Experiment gives NiFe (P4/mmm) a volume of 11.49 Å³/atom (diffraction). We ran EAM (force field) on tetrataenite (NiFe) and found that its volume per atom is 10.3 A^3/atom. Experiment gives AgBr (Fm-3m) a volume of 24.04 Å³/atom (diffraction). When zinc-blende silver(I) bromide is calculated with PET-OMat-S (machine-learned potential), the volume per atom is 31.4 A^3/atom. When ordered Sn0.25Ge0.75Se in Pm, no. 6 is calculated with rev-vdW-DF2, the volume per atom is 24.5 A^3/atom. When ScPb2NbO6 in Pmm2 is calculated with SevenNet-0 (machine-learned potential), the volume per atom is 14.7 A^3/atom. As measured, GaSe (P-6m2) has a volume of 24.14 Å³/atom (diffraction). When GaSe in P-6m2 is calculated with PBE+D4, the volume per atom is 24.3 A^3/atom. Experiment gives unstrained SrTiO3 (Pm-3m) a volume of 11.91 Å³/atom (diffraction). When cubic strontium titanium oxide (+1% [001] uniaxial strain) is calculated with rigid-ion Morse (force field), the volume per atom is 12.1 A^3/atom. When zinc-blende SiGe in F-43m is calculated with optB88-vdW, the volume per atom is 22.1 A^3/atom. We ran PW91 on Ni5Ge3 in C2/c, no. 15 and found that its volume per atom is 12.7 A^3/atom. When ordered GaSe0.625S0.375 in P3m1, no. 156 (-4.5% equibiaxial strain in (0001)) is calculated with PBE+D3(BJ), the volume per atom is 21.8 A^3/atom. We ran PET-MAD-S 1.6 (machine-learned potential) on Mg3Hg2ZnTe6 in P3m1, no. 156 and found that its volume per atom is 33.5 A^3/atom. In experiments on unstrained SiO2 (P41212), the volume is 14.40 Å³/atom (338 K, diffraction). We ran non-SCC DFTB (tight binding) on alpha-cristobalite silicon dioxide (+0.75% equibiaxial strain in (001)) and found that its volume per atom is 13.8 A^3/atom. When In5Sn in C2/m is calculated with PET-OMat-S (machine-learned potential) (remark: doubtful: it relaxed to a cell whose proportions differ from the given one's by over 8%), the volume per atom is 27.8 A^3/atom. When ordered Ga0.5Al0.5Sb0.75As0.25 in C2, no. 5 is calculated with PBE, the volume per atom is 28.4 A^3/atom. We ran rVV10 on OsIrSe4 in P2/m, no. 10 (2 GPa) and found that its volume per atom is 20.6 A^3/atom. We ran r²SCAN+D3(BJ) on Bi2Sb4Te9 in P-3m1, no. 164 (-1.5% equibiaxial strain in (0001)) and found that its volume per atom is 33.0 A^3/atom. Measurements on TiO2 (P42/mnm) find a volume of 10.41 Å³/atom (diffraction). We ran PBE on rutile (titania) and found that its volume per atom is 10.7 A^3/atom.